Computed values

DFT-HSE06 run on β-N₄Si₃ (space group P6₃/m) finished: calculated Eg = 5.78 eV; vs lab value: N4Si3 (amorphous): band gap 5.0 eV (stoichiometric)
EAM (force field) run on Ag₂Al₅Co (space group P3̄m1), +1.6% [0001] uniaxial strain (remark: doubtful: it relaxed to a cell whose proportions differ from the given one's by over 8%) finished: strain energy Es = 1.014 meV/atom, applied uniaxial stress (σ > 0 for tension) = 1.271 GPa
DFT-PBEsol run on 21R-CSi, uniaxially strained by +1% along [0001], zero transverse strain finished: strain energy Es = 1.709 meV/atom, applied uniaxial stress (σ > 0 for tension) = 5.339 GPa
DFT-r2SCAN run on GeSi2N4 (space group Imma) finished: a = 5.577 Å, b = 5.596 Å, unit-cell edge length c = 7.900 Å, mass per unit volume = 4.980 g/cm^3, nearest-neighbor distance averaged over all atoms = 1.823 Å
MACE-MPA-0 (machine-learned potential) run on VSe2, sheet, +3% uniaxial strain along a shortest lattice vector, other dimensions held finished: strain energy Es = 5.283 meV/atom, uniaxial stress (tension positive) = 1.696 N/m
SevenNet-0 (machine-learned potential) run on AsGaInP (space group I2₁2₁2₁) finished: bulk modulus K = 59 GPa
DFT-PBE run on B2 AuLu (space group Pm-3m) finished: V/N = 22.1 Å³ per atom; vs lab value: volume 21.35 Å³/atom (diffraction)
MACE-MPA-0 (machine-learned potential) run on GeMg₂O₆Si (space group Cc) finished: E_form = -2.63 eV atom⁻¹
DFT-r2SCAN run on HfN₂W (space group P6̄m2), -3% [11̄00] uniaxial strain finished: a = 3.090 Å, unit-cell edge length c = 10.34 Å, mass per unit volume = 14.85 g/cm^3, nearest-neighbor distance averaged over all atoms = 2.178 Å, shortest center-to-vertex distance in the W coordination polyhedron = 2.151 Å, largest W–ligand distance in the first coordination shell = 2.254 Å
HSE03 run on AlInO₄Zn (space group Imma) finished: calculated Eg^dir = 3.607 eV
MACE-MPA-0 (machine-learned potential) run on CaGe₂HfMg (space group Cmmm), (001) in-plane biaxial strain of -2% finished: strain energy Es = 6.683 meV/atom, avg. in-plane stress (+ = tension) = -2.646 GPa
DFT-PBEsol run on NbO₁₀Ta₃ (space group Amm2), 4.5 GPa finished: a = 7.024 Å, b = 7.016 Å, unit-cell edge length c = 9.259 Å, mass per unit volume = 5.792 g/cm^3, nearest-neighbor distance averaged over all atoms = 1.853 Å, shortest center-to-vertex distance in the Nb coordination polyhedron = 1.843 Å
DFT-PBEsol run on PbSrHfTiO6 (space group F-43m) finished: mass per unit volume = 7.929 g/cm^3, nearest-neighbor distance averaged over all atoms = 2.140 Å, a = 8.026 Å, average Ti-site bond length (6 nearest neighbors) = 1.952 Å
HSEsol run on ScSbSe2Te (space group R3m) finished: calculated Eg = 0.73 eV
DFT-r2SCAN run on Ag₂InSn (space group Cmmm) finished: E_form = 0.09 eV atom⁻¹
DFT (LDA) run on Ga2BAs3 (space group Imm2), -1% biaxial strain in the (010) plane finished: frequency of the lowest Γ-point optical mode (negative values denote imaginary frequencies) = 78.40 1/cm